DFT results

Hf2Au (I4/mmm), (110) surface, 4.5 Å film by DFT-PBEsol → average nearest-neighbor distance ⟨d$_{NN}$⟩ 2.761 Å, distance between the top and bottom atomic planes of the slab 2.086 Å, shortest interatomic distance 2.761 Å
(100)-oriented Cu$_5$Ni$_2$ surface (C2/m), 8.2 Å thick layer by DFT-PBEsol → average DOS within approximately ±0.2 eV of the Fermi level 0.705 states/eV per atom
β-cobalt by EAM (force field) → K$_0$ 197 GPa; vs measured: bulk modulus 182 GPa (300 K)
(10$\bar{1}$0)-oriented w-boron nitride surface (P6$_3$mc), 4.4 Å thick layer by DFT-PBE → electron affinity (EA) 1.22 eV; vs measured: BN (cubic, F-43m): electron affinity -0.3 eV
lithium calcium silicate (Li$_2$CaSiO$_4$) (I$\bar{4}$2m), (100) face, 5.0 Å thick layer by DFT-PBEsol → surface energy per unit area 1.00 J/m²
chromium antimonide (CrSb), (10$\bar{1}$0) surface slab, ~10 Å thick by DFT-PBEsol → theoretical bandgap energy 0.00 eV
ordered BiSbTe$_{2.5}$Se$_{0.5}$ (Cm), 2D slab, N = 2 layers by hybrid DFT (HSE06) (remark: doubtful) → ionization potential (IP) 5.36 eV
Co$_3$GeNiSi$_3$ (R3), neutral $\mathrm{V_{Ge}}$, 32-atom cell, chemical potentials of the pure elements by DFT-PBE (remark: doubtful: it includes the strain energy of another functional's geometry) → ΔE$_f$ 0.41 eV